DFT results

Al₂Ga₃InAs₆ in C2; LDA; directional harmonic mean hole mass ⟨1/mh*⟩⁻¹: 0.060 m_e
GeSi2O6 in C2, +0.8% biaxial strain in the (100) plane; PBE (remark: doubtful); directional harmonic mean hole mass ⟨1/mh*⟩⁻¹: 3.392 m_e
TaSbO₅ in Amm2, -2.4% strain along [010], no Poisson relaxation; PBEsol; directional harmonic mean hole mass ⟨1/mh*⟩⁻¹: 2.012 m_e; energy relative to the unstrained structure: 9.150 meV atom⁻¹; tension-positive uniaxial stress: -8.641 GPa
ordered In₀.₇₅Ga₀.₂₅Te₀.₅S₀.₅ in P3m1, under biaxial strain of -0.75% in the (0001) plane; r2SCAN+D3(BJ); directional harmonic mean hole mass ⟨1/mh*⟩⁻¹: 0.385 m_e; energy relative to the unstrained structure: 0.992 meV atom⁻¹; ⟨σ∥⟩ (tension positive): -0.686 GPa
ordered W₀.₂₅Mo₀.₇₅Te₂ in Imm2; optB88-vdW (remark: doubtful); directional harmonic mean hole mass ⟨1/mh*⟩⁻¹: 1.380 m_e
CsPbBr3 in Pm-3m, on the lattice of CsHgBr3; r²SCAN; directional harmonic mean hole mass ⟨1/mh*⟩⁻¹: 0.089 m_e [lab value: unstrained CsPbBr3 (Pnma): hole mass 0.26 m_e (angle-resolved photoelectron spectroscopy)]
InGa3Al2N6 in Cm, -1.5% biaxial strain in the (001) plane; PBE; directional harmonic mean hole mass ⟨1/mh*⟩⁻¹: 0.561 m_e; energy relative to the unstrained structure: 6.713 meV atom⁻¹; ⟨σ∥⟩ (tension positive): -5.963 GPa
LaGe2SbTe5 in P3m1; PBEsol; directional harmonic mean hole mass ⟨1/mh*⟩⁻¹: 0.235 m_e
NbTaLi₁₆P₈O in R3; PBEsol (remark: doubtful: the k-points may have missed a band edge, or a crossing of bands); directional harmonic mean hole mass ⟨1/mh*⟩⁻¹: 1.097 m_e
LaYO₃ (lanthanum yttriate) in P3m1, under biaxial strain of +3% in the (10-10) plane; r²SCAN (remark: doubtful); directional harmonic mean hole mass ⟨1/mh*⟩⁻¹: 1.230 m_e
LaKSTe in R3m; LAK; directional harmonic mean hole mass ⟨1/mh*⟩⁻¹: 0.710 m_e
ZnHg₂Mg₃S₆ in P3m1; PBE; directional harmonic mean hole mass ⟨1/mh*⟩⁻¹: 0.477 m_e; arithmetic mean of the Voigt and Reuss shear moduli: 18.58 GPa; isotropic Young's modulus in the Voigt–Reuss–Hill (VRH) scheme: 50.08 GPa; C11: 79.69 GPa; C12: 43.85 GPa